Calculated properties

formula  symmetry  functional  remark  result  experimental value
Mn2ReAl5  Amm2  AM05  doubtful: it includes the strain energy of another functional's geometry  E_f -0.16 eV per atom  -
Li₂PbF₆  P3̄1m  mTASK  -  calculated E_g (direct) 5.057 eV  -
double perovskite Ba₂NiMoO₆  -  DFT (PBEsol)  -  largest local spin magnetic moment μ_spin 1.594 Bohr magnetons; median energy of optical excitations 4.575 eV  ordered moment 2.04 μB (for Ni, neutron powder diffraction)
Au₂ZnSnS₄  P4̄2c  MACE-MPA-0 (machine-learned potential)  -  lowest optical-branch frequency at the BZ center (negative for an imaginary mode) -31.24 1/cm  -
AmS2  P21/m  DFT (r2SCAN)  not the ground state  magnetic moment 0.00 μB per atom  -
MgCd2Cu2O5  Cm  hybrid DFT (HSE06)  not the ground state  E_f -1.14 eV per atom  -
BaZrS₄  C2/c  SevenNet-l3i5 (machine-learned potential)  -  G_Hill 7.43 GPa; Hill Young's modulus E_H 20.28 GPa; Poisson's ratio (Hill) 0.365; polycrystalline P-wave velocity 3.317 km s⁻¹; transverse wave speed c_T in a polycrystalline solid 1.531 km s⁻¹; Debye temperature Θ_D from the average sound velocity 163.2 K  -
NaLiWO₄  I4̄  DFT (PBEsol)  -  G_Hill 8.09 GPa; Hill Young's modulus E_H 22.29 GPa; single-crystal elastic constant C11 39.27 GPa; single-crystal elastic constant C12 23.58 GPa; single-crystal elastic constant C13 28.28 GPa  -